First-principles data

compound & symmetry & case & method & remark & calculated lowest direct bandgap [eV] & experiment \\
\hline
ZrSe2 & P21/c, monoclinic & - & HSE06@PBE & - & 1.533 & ZrSe2 (P-3m1): smallest direct gap 1.61 eV \\
Zn3Mg4O7 & R3m, rhombohedral & at 2 GPa & PBEsol+D3 & - & 2.326 & - \\
ordered In0.75Ga0.25P & Cm, monoclinic & +0.5% uniaxial strain along [001] & vdW-DF & - & 0.702 & In0.75Ga0.25P (P63mc): band gap 1.6 eV (nanostructure, 10 K, photoluminescence assigned to band-to-band emission) \\
Al2Zn2CdO6 & R3m, rhombohedral & - & PBE & - & 0.754 & - \\
AlGaO3 & R-3c, rhombohedral & on the lattice of InAlO3 & PBE+D3(BJ) & - & 1.873 & AlGaO3 (alloy, R-3c): band gap 6.45 eV (film, XPS energy-loss onset) \\
ZnMg5Se6 & Cmmm, orthorhombic & - & LDA & - & 0.699 & - \\
rock-salt LiCl & Fm-3m, cubic & -2% biaxial strain in the (110) plane & LDA & - & 6.648 & unstrained LiCl (Fm-3m): band gap 9.4 eV \\
CaFCl & F-43m, cubic & - & HSE06@PBE & - & 8.447 & - \\
NiRuSi2 & P21, monoclinic & +2% uniaxial strain along [010] & HSE06 & doubtful: the gap is so narrow that the bands may be crossed or inverted & 0.504 & - \\
ordered Sn0.1Si0.4Ge0.5 & R3m, rhombohedral & +1% biaxial strain in the (0001) plane & GFN1-xTB (tight binding) & - & 0.544 & - \\
BeHgCdTe3 & P3m1, trigonal & +1.5% uniaxial strain along [1-100], other dimensions held & PBE & - & 0.393 & - \\
ordered Ga0.5Al0.5N & P3m1, trigonal & +2% biaxial strain in the (11-20) plane & GW (G₀W₀@PBE) & - & 3.862 & - \\
Sn3ZrS8 & C2/m, monoclinic & +1% uniaxial strain along [010] & r2SCAN+rVV10 & - & 0.879 & - \\
ordered Zr0.5Hf0.5O2 & Cmmm, orthorhombic & - & LDA & - & 3.566 & - \\
ordered Ga0.6Al0.4As & R3m, rhombohedral & - & PBE+D4 & - & 0.881 & Ga0.6Al0.4As (alloy, F-43m): band gap 1.92 eV (film, 296 K, band-edge photoluminescence peak energy, composition by AES) \\
AlGaInSb3 & P3m1, trigonal & +1.5% uniaxial strain along [1-100] & r²SCAN & doubtful: the gap is so narrow that the bands may be crossed or inverted & 0.118 & - \\
PdSr2O3 & Immm, orthorhombic & +2% uniaxial strain along [001] & GW (G₀W₀@PBE) & - & 2.166 & - \\
Ba2InSbSe5 & Cmc21 & -3% biaxial strain in the (001) plane & HSE06@PBE & - & 2.144 & - \\
Lu2Ge2O5 & P-3m1 & at 8 GPa & PBE0@PBE & - & 2.309 & - \\
ordered ScAl0.5Ga0.5O3 & R3, rhombohedral & +2.4% biaxial strain in the (0001) plane & HSE06 & - & 5.634 & - \\
tetragonal TiBaO3 & P4mm, tetragonal & - & PBE & - & 2.140 & smallest direct gap 3.05 eV (tetragonal, single crystal, 298 K, from k^2 extrapolation, optical absorption edge) \\
ordered Sn0.5Ge0.5Se0.25Te0.75 & - & two-dimensional structure, -0.8% biaxial strain in its plane & HSE03 & doubtful: the step to a band edge, which was taken from another method's bands, may not hold here & 0.421 & - \\
Na6SbBi & P-6m2, hexagonal & on the lattice of Na6AsBi & HSE06 & - & 0.670 & - \\
Mo4S3Se4Te & Cm & - & r2SCAN+D3(BJ) & - & 1.138 & - \\